Calculated properties

Calculations on LaInSc2O6 (R32) with DFT (PBEsol) yield a calculated band gap of 2.19 eV.
Calculations on In2AlN2Sb (Pm) with DFT (PBEsol) yield a mean distance from the Sb site to its 4 nearest neighbours of 2.975 Å.
With r2SCAN meta-GGA, we obtain for InAlGa2N3P (Pm) (biaxial ε∥ = -3%, (001) plane) a volume of 13.7 Å³/atom.
Calculations on Al6PAs3Sb2 (Pmm2) ([010] axis strained uniaxially by -2.4%) with DFT-LDA yield a longest distance from Al to its first shell of neighbours of 2.603 Å and a mean transverse strain of 0.638 %.
With MACE-MPA-0 (machine-learned potential), we obtain for Al3PAs2 (P3m1) (on the lattice of Ga3PAs2) (remark: without LO-TO splitting) a highest zone-center phonon of 403 cm-1.
With LDA+U, we obtain for CrAlO2Cl2 (Pmm2) (-1.5% uniaxial strain along [010]) a volume of 14.5 Å³/atom.
Calculations on CoCu3In4 (P3m1) with DFT (PBE) yield a magnetic moment of 0.15 μB/atom.
Calculations on MgZn2S2Se (Imm2) with PET-MAD-S 1.6 (machine-learned potential) (remark: without LO-TO splitting) yield a highest zone-center phonon of 370 cm-1.
Calculations on NbMoTe4 (P-6m2) (+3.6% biaxial strain in (0001), no Poisson relaxation) with DFT (PBE) yield a density of states within about 0.2 eV of the Fermi level of 0.543 states/eV per atom.
Experiment gives Ge (P63/mmc) a = 3.99, c = 13.107 Å (4-layer polytype, powder X-ray diffraction refinement). Experiment gives Ge (Fd-3m) a density of 5.3 g/cm³. Calculations on 4H-Ge with DFT (PBEsol) yield a lattice constant a of 4.007 Å, a lattice constant c of 13.13 Å, a density of 5.287 g/cm³, a mean distance to the nearest neighbour of 2.452 Å, a shortest distance from Ge to its first shell of neighbours of 2.448 Å and a longest distance from Ge to its first shell of neighbours of 2.472 Å.
With PBE+SOC, we obtain for TiMoN2 (P-3m1) (constrained to the ZrMoN2 lattice) a mean Fermi velocity of 3.098 10⁵ m/s.
Calculations on Sn3Si4C5Ge2 (Cm) with DFT (PBEsol) yield a formation energy of 0.38 eV/atom.